DFT results

Compound & Space group & observed & Functional & Remark & Result \\
\hline
Cu3Au-type Ni$_{3}$Sn & - & a = 3.734 Å (single crystal, single-crystal X-ray diffraction) & DFT (r2SCAN) & - & density 9.730 g/cm³; mean distance to the nearest neighbour 2.610 Å; lattice constant a 3.692 Å; mean distance from the Ni site to its 12 nearest neighbours 2.610 Å \\
Ca3NiN2O & P4/mmm & - & DFT (r2SCAN) & not the ground state & density 3.538 g/cm³; mean distance to the nearest neighbour 2.117 Å; lattice constant a 3.517 Å; lattice constant c 8.457 Å; mean distance from the Ca site to its first shell of neighbours 2.472 Å \\
AgHg$_{2}$InSe$_{2}$S$_{2}$ & Cm, no. 8 & - & DFT (r2SCAN) & - & density 6.500 g/cm³; mean distance to the nearest neighbour 2.544 Å; lattice constant a 11.86 Å; lattice constant b 8.526 Å; lattice constant c 8.552 Å; β of the conventional cell 90.41 ° \\
AsS & P63mc & AsS (realgar, P21/c): density 3.59 g/cm³ (calculated from X-ray cell) & rev-vdW-DF2 & - & density 3.644 g/cm³; mean distance to the nearest neighbour 2.317 Å; lattice constant a 4.678 Å; lattice constant c 5.145 Å; shortest distance from As to another atom 2.317 Å \\